Simulation summary

At the BLYP level, ordered Ga0.4Al0.6Sb0.4As0.6 (Cm) shows a hole mass (harmonic mean over directions) of 0.069 m_e.
At the r2SCAN level, SrMn2BiO6 (I4mm) shows a lattice constant a of 5.459 Å, a lattice constant c of 7.786 Å, a density of 7.193 g/cm³, a mean distance to the nearest neighbour of 2.030 Å, a shortest distance from Sr to its first shell of neighbours of 2.680 Å and a longest distance from Sr to its first shell of neighbours of 2.815 Å.
At the r2SCAN level, Ta6NbC7 (Immm) (+1% biaxial strain in the (001) plane) shows a volume of 11.3 Å³/atom.
According to GFN1-xTB (tight binding), WMo3S8 (Pmm2) (+3% biaxial strain in the (010) plane, other dimensions held) (remark: doubtful: it relaxed to a cell whose proportions differ from the given one's by over 8%) has an electron effective mass of 0.78 m_e.
According to PBE, TiCoGe (P-62m) (+0.75% biaxial strain in the (0001) plane) (remark: doubtful: the average over energy may be far from the value at the Fermi level itself, and can even change the other way) has a density of states within about 0.2 eV of the Fermi level of 0.817 states/eV per atom and a spin polarisation near the Fermi level of 14.30 %.
According to PBE, L10 PtZn (P4/mmm) (+2% biaxial strain in the (001) plane, other dimensions held) (remark: without LO-TO splitting) has a highest zone-center phonon of 170 cm-1.
According to PBE, KNaO (F-43m) (remark: doubtful) has a hole mass (harmonic mean over directions) of 4.205 m_e.
At the r2SCAN level, CsRbMnCl4 (I4mm) (spins alternating (101) planes) shows a magnetic moment of 0.00 μB/atom.
According to PET-OMat-S (machine-learned potential), nickel niobate (P-1) has a lowest optical phonon at the zone centre (negative if imaginary) of 88.65 cm⁻¹.
According to PBE+D3(BJ), ZnSnO2 (P4mm) (on the lattice of CdSnO2) has a calculated smallest direct gap of 1.828 eV.
According to PET-OMAD-S (machine-learned potential), ZrTaV2N4 (R-3m) has a bulk modulus of 280 GPa.
According to rigid-ion Morse (force field), tetragonal BaTiO3 (P4mm) (-0.5% uniaxial strain along [001]) (remark: doubtful; without LO-TO splitting) has a highest zone-center phonon of 647 cm-1. Experimentally, unstrained BaTiO3 (P4mm) has a highest zone-centre phonon of 515 cm⁻¹ (single crystal, Raman).
At the PBEsol level, SnTi3S8 (P-4) shows a formation energy of -0.86 eV/atom.
At the AM05 level, bcc iron shows an elastic constant C12 of 170.0 GPa, an elastic constant C44 of 128.0 GPa and a largest spin moment on one atom of 2.119 μB. When it is measured, the C12 is 141 GPa (α, single crystal), the C44 is 116 GPa (α, 298 K) and the ordered moment is 2.175 μB (α, for Fe, 300 K, spin moment).
According to PBEsol+D3, luzonite Al0.25Ga0.75As has a bulk modulus of 73 GPa.
According to PET-OMat-S (machine-learned potential), CoNiGeSi (Pmn21) (-3.6% biaxial strain in the (001) plane) has a volume of 12.3 Å³/atom.